DFT results

1. TaWMoP3 [P3m1]: r2SCAN formation energy from the elements -0.7 eV atom⁻¹
2. YScInN3 [I4mm]: PW91 (remark: doubtful: it includes the strain energy of another functional's geometry) formation energy from the elements -1.3 eV atom⁻¹
3. perovskite potassium magnesium hydride: PBE modulus of rigidity (Hill average) 31.69 GPa, Hill-averaged Young's modulus 73.13 GPa, elastic constant C11 67.20 GPa, elastic constant C12 19.20 GPa, elastic constant C44 38.17 GPa
4. rock-salt BaSe [Fm-3m], at 3 GPa: optB88-vdW electron band mass 0.36 m0
5. fluorite-type purple plague, ε_biax = -1% in the (001) plane: PBEsol phonon-induced electrical resistivity parallel to the basal plane at 300 K 5.853 micro-ohm cm, c-axis resistivity due to electron-phonon scattering at 300 K 5.656 micro-ohm cm, dimensionless electron–phonon coupling λ_el-ph 0.327, electronic MFP λ_e (T = 300 K) 18.73 nm; vs observed: unstrained AuAl2 (Fm-3m): resistivity = 8 μΩ cm, resistivity = 8 μΩ cm (295 K, quoted from Jan et al.)
6. tetragonal strontium carbide, +1% [110] uniaxial strain: CHGNet 0.3.0 (machine-learned potential) ΔE vs. the undeformed cell 0.275 meV atom⁻¹, uniaxial tensile stress (negative in compression) 0.361 GPa
7. CsCl-type TiOs: PBEsol+SOC formation energy from the elements -0.7 eV atom⁻¹
8. wurtzite zinc selenide [P6_3mc], at 1 GPa: mBJ electron band mass 0.20 m0; vs observed: ZnSe (F-43m) at ambient pressure: electron mass = 0.16 m_e (zone-centre band edge, estimated for 0 K)